DFT results

## KFe2OF5 in #123
r2SCAN+U results
magnetic moment: 0.00 μB/atom

## CsKAg2Te2 in P-3m1
HSE06 results
theoretical least direct gap: 1.45 eV

## thallium(I) fluoride in #62
optB86b-vdW results
magnetic moment: 0.00 μB/atom

## ordered SrTa0.5Nb0.5O3 in #124
r2SCAN results
density: 6.91 g/cm³
energy above competing phases: 43 meV/atom
cohesive energy: 6.62 eV/atom
states at Fermi level: 0.25 per eV per atom

## Zr2Cd in #139
r2SCAN results
bulk modulus: 85 GPa

## LiLuO2 in R-3m
PBE0 results
formation energy: -2.96 eV/atom

## NbNS4 in #2
vdW-DF-cx results
theoretical least direct gap: 0.79 eV

## Re(PO4)F in #2
r2SCAN+rVV10 results
volume: 12.4 Å³/atom

## CuFeTeSe in I212121
r2SCAN results
magnetic moment: 0.00 μB/atom

## YPd3Be in #221
r2SCAN results
volume: 16.3 Å³/atom

## EuGa in #63
PBE results
largest atomic moment: 6.80 μB
magnetisation: 1.54 T
size of the spin polarisation at Fermi level: 51 %
lead of parallel spins over the best other order: 5 meV per magnetic atom

## FeNbV2O8 in P2/m
r2SCAN+U results
remark: the magnetic order is undecided
magnetic moment: 0.25 μB/atom

## La4Mg2PdSi3 in #71
r2SCAN results
theoretical band gap: 0.00 eV

## tetragonal rutile vanadium dioxide
a Pourbaix diagram (r2SCAN, with tabulated energies of ions and oxides) results
largest driving force to decompose in water at pH 2 from 0.9 to 1.5 V: 0.34 eV per atom

## Th3Ni2RuAl3 in P-62m
r2SCAN results
density: 9.34 g/cm³
energy above competing phases: 22 meV/atom
cohesive energy: 5.52 eV/atom
states at Fermi level: 0.63 per eV per atom

## SmRu2SiC in #63
PBE results
bulk modulus: 180 GPa